First-principles data

MnVO4 (Cmmm), +1% biaxial strain in the (001) plane by GGA-PBE → magnetization M 0.6 μB per atom
MgNiO2 (C2/m), +1.5% biaxial strain in the (001) plane by r²SCAN+rVV10 → magnetization M 0.5 μB per atom
trigonal Bi$_{2}$VMn (P$\bar{3}$m1) by GGA-PBEsol → magnetization M 1.4 μB per atom
trigonal Re$_{2}$S$_{3}$Se (P3m1), at the lattice parameters of W$_{2}$S$_{3}$Se by GGA-PBEsol → magnetization M 0.0 μB per atom
perovskite-type Rh$_{3}$GdB by DFT-LDA → magnetization M 1.4 μB per atom; vs expt.: saturation moment per atom 1.384 μB (cubic perovskite, powder, in a saturating field, SQUID magnetometry)
hexagonal VMoP$_{2}$F$_{2}$ (P$\bar{6}$m2) by LAK → magnetization M 0.1 μB per atom
tetragonal Pd$_{3}$Fe (P4/mmm), at the lattice parameters of FeCo$_{3}$ by revPBE → magnetization M 0.7 μB per atom; vs expt.: unstrained Pd3Fe (Cu3Au type (L1_2), Pm-3m): saturation moment per atom 0.975 μB
orthorhombic Ni$_{17}$Ca$_{4}$SrAs$_{8}$ (Amm2) by GGA-PBE → magnetization M 0.0 μB per atom
CoCuAl (P3m1) by DFT-LDA → magnetization M 0.2 μB per atom
Mn5Pt2Pd3 (P2/m), +1.2% biaxial strain in the (010) plane by GGA-PBE → magnetization M 2.2 μB per atom
orthorhombic Fe$_{4}$STe$_{3}$ (Pmm2), ε$_{biax}$ = +1% in the (100) plane by optB88-vdW (remark: doubtful) → magnetization M 0.6 μB per atom
rhombohedral Ni$_{2}$PtCo$_{2}$ (R$\bar{3}$m) by GGA-PBEsol → magnetization M 1.0 μB per atom
rhombohedral MnGeSeTe (R3m) by GGA-PBE (remark: not the ground state) → magnetization M 1.2 μB per atom
tetragonal VHfO$_{4}$ (P$\bar{4}$2$_{1}$m), ε$_{biax}$ = -2% in the (001) plane by GGA-PBEsol → magnetization M 0.2 μB per atom
Fe2RhCo (Cmmm), +1% biaxial strain in the (100) plane by PW91 → magnetization M 2.1 μB per atom
L10 NiFe (P4/mmm), +0.5% uniaxial strain along [100] by LDA (VWN) → magnetization M 1.5 μB per atom; vs expt.: unstrained NiFe (alloy, Fm-3m): saturation moment per atom 1.64 μB (magnetic induction)